With r2SCAN+rVV10, we obtain for CsSr5N10 (P4/nmm) a formation energy per atom of -0.65 eV atom⁻¹.
With r2SCAN+rVV10, we obtain for trigonal silver titanium tin sulfide Ag₁₂Ti₅SnS₁₈ (P3) a volumetric mass density of 5.19 g/cm3, an energy relative to competing phases of 36 meV atom⁻¹ and an atomization energy per atom of 4.07 eV atom⁻¹.
In the lab, In2S3 (I41/amd) shows a bulk modulus of 57 GPa (powder, 300 K, synchrotron X-ray diffraction in a diamond anvil cell). With GGA-PBEsol, we obtain for rhombohedral indium sulfide (R3̄c) a K_0 of 80 GPa.
Calculations on cubic Pt₈Ti₈Si₇Sb (F4̄3m) with GGA-PBEsol yield a formation energy per atom of -0.93 eV atom⁻¹.
When CaSiN2 (Pbca) is measured, the volume is 12.11 Å³/atom (150 K, diffraction). Calculations on orthorhombic calcium silicon nitride (Pca2₁) with HSE yield a volume of 12.2 Å³ per atom.
With r²SCAN, we obtain for tetragonal nickel silicide Ni₈Si (I4/mmm) a calculated E_gap of 0.00 eV.
Calculations on tetragonal titanium tungsten carbide TiWC₂ (I4₁/amd) with r²SCAN yield a volume of 10.2 Å³ per atom.
Calculations on MgAl2SnN4 (Pmn21) with r²SCAN yield a formation energy per atom of -1.04 eV atom⁻¹.
With a constant relaxation time in r2SCAN with spin-orbit coupling, we obtain for hexagonal sodium niobium telluride NaNbTe₂ (P6̄m2) (temperature: 300, doping: 20) a S (n-type, 10²⁰ cm⁻³, 300 K, constant τ) of -181 μV K⁻¹ and a Seebeck coefficient at 300 K and a hole concentration of 10²⁰ cm⁻³ in the constant relaxation time approximation of 138 μV K⁻¹.
With r2SCAN, without spin-orbit coupling, over all directions, we obtain for anti-bixbyite magnesium nitride a CBM effective mass of 0.22 m_0.
Calculations on neutral V_Ga in hexagonal intermetallic ZrAuGa (P6₃mc) with r²SCAN yield a change in total cell magnetization due to one vacancy of 0.00 μB.
Calculations on the (211) facet of cubic intermetallic FeCo₃Al₄ (Im3̄m) (non-spin-polarized) with r²SCAN yield a work function Φ of 4.60 eV.
With r²SCAN, we obtain for tetragonal intermetallic Mn₇Ni₂Al₇ (P4/mmm) a formation energy per atom of -0.36 eV atom⁻¹.
With r²SCAN, we obtain for CoGeAs2 (Cmce) a formation energy per atom of 0.11 eV atom⁻¹.
With r²SCAN, we obtain for the (100) facet of monoclinic silver chromium fluoride AgCr₂F₇ (C2/c) a CO adsorption energy with the functional used in this calculation of -1.01 eV and a bond length of adsorbed CO of 1.129 Å.
In experiments on SrGa2Te4 (I4/mcm), the band gap is 0.93 eV (powder, 295 K, diffuse reflectance). Calculations on tetragonal strontium gallium telluride SrGa₂Te₄ (P4/nbm) with G0W0 with spin-orbit coupling yield a calculated E_gap of 1.09 eV.